First-principles data

Calculations on Co2PdSi6 (P-3m1, trigonal) with PBEsol yield a volume per atom of 13 A^3/atom.
With GW (G0W0 from PBEsol), we obtain for rhombohedral barium titanate a theoretical direct gap Eg,dir of 4.278 eV. Experiment gives BaTiO3 (P4mm) a smallest direct gap of 3.05 eV (298 K, optical absorption).
Calculations on Rh2O3(III)-type indium oxide (shear strain of +1.5% between the [100] and [001] directions) with PBEsol yield a lowest zone-centre optic mode frequency (negative when imaginary) of 58.78 cm^-1.
Calculations on Sn6Ge3Si (R3m) (+1.6% biaxial strain in the (0001) plane) with GFN1-xTB (tight binding) yield an energy relative to the unstrained structure of 4.451 meV/atom and a direction-averaged in-plane stress σip (positive for tension) of 1.375 GPa.
With PBEsol, we obtain for ordered Zr0.75Ti0.25Se2 (Amm2, orthorhombic) (remark: doubtful: it relaxed to a cell whose proportions differ from the given one's by over 8%) a theoretical direct gap Eg,dir of 0.345 eV.
Calculations on rubidium fluoride (Pm-3m, cubic) with PBE yield a bulk modulus B of 29 GPa. As measured, RbF (rocksalt, Fm-3m) has a bulk modulus of 27 GPa (adiabatic).
Calculations on Ga3PAsSb (Cm) with PET-OMat-S (machine-learned potential) yield a G_Hill of 37.63 GPa, a Hill Young's modulus EH of 92.62 GPa, a ν (Hill average) of 0.231, an empirically estimated Vickers hardness of 5.682 GPa, an aggregate compressional wave velocity VP of 4.683 km/s and a transverse elastic wave velocity in the polycrystal of 2.771 km/s.
Calculations on PtMg (Pm-3m, cubic) with r2SCAN yield an E_f of -0.9 eV/atom. In the lab, PtMg (P213) shows a formation enthalpy of -157 kJ/mol (give or take 0.022, at 298 K, by solution calorimetry).
Calculations on MnNi2Sb (P42/mmc) with PBE (remark: not the ground state) yield a N(E) within ~0.4 eV of EF of 0.607 states/eV per atom, a spin polarization near EF of -10.35 % and a maximum local spin moment of 3.508 μB.
Calculations on AlBiS3 (R3c, rhombohedral) (1 GPa) with HSE06 yield a theoretical band gap Eg of 2.0 eV.
Calculations on RuFe2Pt (P4/mmm) with PBEsol (remark: not the ground state) yield a net spin moment of 1.8 μB per atom.
Calculations on tungsten trioxide (Pm-3m, cubic) (-3% axial strain in the [110] direction) with B3LYP yield a theoretical band gap Eg of 2.0 eV. Experimentally, unstrained WO3 (phase not stated) has a band gap of 2.7 eV (indirect, approximate).
Calculations on ordered Ga0.25Al0.75N (Cc, monoclinic) with r2SCAN yield a volume per atom of 11 A^3/atom.
With PBE, we obtain for HfMg4Ca (P-6m2, hexagonal) a N(E) within ~0.4 eV of EF of 0.962 states/eV per atom.
Calculations on HgCuAgI4 (P222, orthorhombic) ((100) plane strained biaxially by +1.6%) with PBE0 yield a theoretical direct gap Eg,dir of 1.677 eV.
Calculations on Al3P2As (P3m1, trigonal) (+1.5% axial strain in the [0001] direction) with LDA yield an energy relative to the unstrained structure of 2.134 meV/atom and a uniaxial stress (tension positive) of 2.201 GPa.
With PBE, we obtain for Au6CoSi (P4/mmm, tetragonal) a net spin moment of 0.0 μB per atom.
Calculations on Sr2PbRuO6 (P4/mmm) with LDA yield an E_f of -2.0 eV/atom.
Calculations on disilicon dinitride oxide (Imm2, orthorhombic) with PBEsol yield a bulk modulus B of 115 GPa.
Calculations on InNi2Sb (Pmn21, orthorhombic) (-1.5% axial strain in the [010] direction) with WC yield a theoretical band gap Eg of 0.0 eV.
Calculations on a sheet of Bi2Te2Se with MACE-MPA-0 (machine-learned potential) (remark: without LO-TO splitting) yield an ω_max(Γ) of 185 cm^-1.
With r2SCAN, we obtain for ordered Si0.125Ge0.875 (Cm, monoclinic) (under biaxial strain of +2% in the (010) plane, other dimensions fixed) an avg. NN distance rNN of 2.458 angstrom, a minimum first-shell coordination distance d_min of Ge of 2.440 angstrom and a distance from Ge to its farthest first-shell neighbor of 2.515 angstrom.
With PBE+D3(BJ), we obtain for AgBaLaTeO6 (F-43m) an electron band mass of 0.38 m₀.
With CHGNet 0.3.0 (machine-learned potential), we obtain for rutile tin dioxide a volume per atom of 13 A^3/atom. In experiments on SnO2 (P42/mnm), the volume is 11.97 Å³/atom (diffraction).
With PW91, we obtain for akimotoite (magnesium metasilicate) ((0001) plane strained biaxially by +3%) a lowest zone-centre optic mode frequency (negative when imaginary) of 271.6 cm^-1.
Calculations on TiNbSnSrO6 (F-43m, cubic) ((001) plane strained biaxially by +0.75%) with PET-OMAD-S (machine-learned potential) yield an energy relative to the unstrained structure of 1.550 meV/atom and a direction-averaged in-plane stress σip (positive for tension) of 2.647 GPa.
Calculations on MgMnF4 (Cmmm) (+2% uniaxial strain along [010]) with LDA (VWN) yield a maximum local spin moment of 4.410 μB.
With rev-vdW-DF2, we obtain for WSSe (P3m1, trigonal) ((0001) plane strained biaxially by +1.6%) a hole conductivity effective mass (directional harmonic mean) of 0.823 m₀, an energy relative to the unstrained structure of 7.724 meV/atom and a direction-averaged in-plane stress σip (positive for tension) of 3.873 GPa.
Calculations on Nb2RbO6 (Fd-3m, cubic) with PW91 (remark: doubtful: it includes the strain energy of another functional's geometry) yield an E_f of -2.3 eV/atom.
Calculations on CdPbSe2 (Cm, monoclinic) with r2SCAN+rVV10 (remark: doubtful: the gap is so narrow that the bands may be inverted) yield a hole conductivity effective mass (directional harmonic mean) of 0.195 m₀.
With LDA, we obtain for Ni4In7Sb (R3m) (+2.4% biaxial strain in the (0001) plane) a N(E) within ~0.4 eV of EF of 0.435 states/eV per atom, an energy relative to the unstrained structure of 9.243 meV/atom and a direction-averaged in-plane stress σip (positive for tension) of 3.273 GPa.
Calculations on InRbCs2F6 (Fm-3m, cubic) (-4.5% axial strain in the [111] direction) with PBEsol yield a cell parameter a of 9.414 angstrom, a mass per unit volume of 4.631 g/cm³, an avg. NN distance rNN of 2.352 angstrom, a minimum first-shell coordination distance d_min of Rb of 2.628 angstrom, a distance from Rb to its farthest first-shell neighbor of 2.628 angstrom and an avg. transverse strain εT of 1.853 %.